DFT results

Q: What does GGA-PBEsol give for Mg3Ir2RhAl3 [No. 189]?
A: The lowest zone-center optical phonon frequency (negative if imaginary) is 77.80 1/cm, the e-ph resistivity at 300 K (I ∥ ab) is 13.01 micro-ohm cm, the phonon-limited electrical resistivity ρ_c at 300 K is 33.59 micro-ohm cm, the λ_e-ph is 0.387 and the electronic mean free path ℓ at 300 K is 8.258 nm.

Q: What does HSE give for In2S [C2/m]?
A: The cell volume per atom is 26.3 Å³ per atom.

Task: estimate the B3PW91 result for BeCdSe2 [P-4m2] (-0.5% biaxial strain in the (001) plane).
Answer: calculated lowest direct bandgap 2.815 eV

Q: What does PBEsol+U give for HfTiSi2O8 [No. 119] (remark: doubtful: it includes the strain energy of another functional's geometry)?
A: The ΔH_mix relative to HfSiO4 (I41/amd) and TiSiO4 (I41/amd) is 11.79 meV atom⁻¹.

Q: What does LAK give for Mg3Zn3Se5Te [P3m1]?
A: The conduction-band effective mass is 0.19 m₀.

Q: What does AM05 give for Ba2Mg3Ge [No. 166]?
A: The calculated electronic band gap is 0.00 eV.

Q: What does MACE-MPA-0 (machine-learned potential) give for Sc2ZrS4 [No. 65]?
A: The incompressibility is 75 GPa.

Task: estimate the OFR2 result for Y3C [R-3c].
Answer: DOS near E_F (about ±0.2 eV) 1.438 states/eV per atom

Q: What does r²SCAN give for Li2BiSbSe4 [No. 10] (using the Li2BiSbS4 cell parameters) (remark: doubtful)?
A: The direction-averaged optical dielectric constant is 12.62 and the directionally averaged long-wavelength refractive index is 3.553.

Task: estimate the PET-OMat-S (machine-learned potential) result for Hf2VC2 [R-3m] (remark: without LO-TO splitting).
Answer: maximum zone-center phonon frequency (no LO-TO splitting) 650 1/cm

Task: estimate the WC result for MgY2Ni [No. 65].
Answer: DOS near E_F (about ±0.4 eV) 0.809 states/eV per atom

Q: What does rSCAN give for IrPd [No. 166]?
A: The calculated electronic band gap is 0.00 eV.

As measured, SiC (P3m1) at ambient pressure has a volume of 10.34 Å³/atom (diffraction).
Task: estimate the GFN1-xTB (tight binding) result for 10H-carborundum [No. 156] (under 4 GPa pressure).
Answer: cell volume per atom 11.1 Å³ per atom

Q: What does GGA-PBEsol give for TiZrGe [No. 139]?
A: The formation enthalpy is -0.54 eV per atom.

Q: What does HISS give for MnCrB2 [No. 38] (using the WCrB2 cell parameters) (remark: doubtful: the cells may be in different spin or electronic states, so their differences needn't come from the stated change)?
A: The spin polarisation near the Fermi level is 34.06 %.

Task: estimate the HSE result for CaMnAgGe2 [No. 22].
Answer: cell volume per atom 20.4 Å³ per atom